Calculated properties

## orthorhombic iridium monosilicide
SevenNet-l3i5 (machine-learned potential) results
volume per atom: 14.3 Å³/atom
experiment: volume 13.99 Å³/atom (diffraction)

## InI (Cmcm), (100) surface, 7.1 Å film
DFT-r2SCAN results
IP: 5.39 eV

## MnTiSb2 (P-3m1)
DFT (LDA) results
average DOS within approximately ±0.2 eV of the Fermi level: 0.859 states/eV per atom
mean magnitude of the group velocity on the Fermi surface: 3.012 10⁵ m/s
electron spin polarization in an energy window around E_F: 5.88 %
largest on-site spin moment: 3.067 Bohr magnetons

## rutile VO2 (P42/mnm), Bi substituting for V, 1 in 8
DFT-PBE results
length of lattice vector a: 4.655 Å
c-axis length: 2.961 Å
average bond length at the dopant site (6 nearest neighbors): 2.257 Å
ΔV_atom/V_atom: 7.122 %

## tetragonal Al2GaInN4 (P-42m), neutral indium vacancy, 32-atom cell
PBE0@PBE results
computed HOMO-LUMO energy gap ΔE_HL: 1.621 eV
M_tot per cell: 3 Bohr magnetons
largest on-site spin moment: 0.230 Bohr magnetons

## Cd2Hg2ZnS5 (Imm2), (100) surface, 6.1 Å film
revPBE+D3 results
E_vac − E_CBM: 4.07 eV

## monoclinic AlIn5AsNSb4 (Pm)
PET-OMAD-S (machine-learned potential) results
polycrystalline shear wave velocity: 1.895 km/s
elastic Debye temperature θ_D: 206.4 K

## titanium monoselenide, (100)-cut slab, about 10 Å thick, with S for the outermost Se
DFT-PBE results
average DOS within approximately ±0.2 eV of the Fermi level: 0.800 states/eV per atom

## orthorhombic iron oxychloride (Pmmn), ultrathin sheet, 1 layer
rVV10 results
remark: not the ground state
average DOS within approximately ±0.2 eV of the Fermi level: 0.935 states/eV per atom
electron spin polarization in an energy window around E_F: -45.23 %
largest on-site spin moment: 3.133 Bohr magnetons

## ordered chalcopyrite zinc tin phosphide (110), 7.9 Å film
HSE06@PBE results
computed E_g (direct): 1.780 eV
experiment: bulk ZnSnP2 (chalcopyrite, I-42d): band gap 1.45 eV

## orthorhombic ZrGeTe4 (Cmc2_1), antimony-on-tellurium substitution (site 1 of 4), 1 in 24
r2SCAN+D3(BJ) results
length of lattice vector a: 3.971 Å
lattice parameter b: 16.23 Å
c-axis length: 11.08 Å
average bond length at the dopant site (3 nearest neighbors): 2.919 Å
ΔV_atom/V_atom: -0.726 %

## monoclinic ordered Sb2Se1.5Te1.5 (Cm), ultrathin sheet, 2 layers
HSE06@PBE results
remark: doubtful
IP: 5.23 eV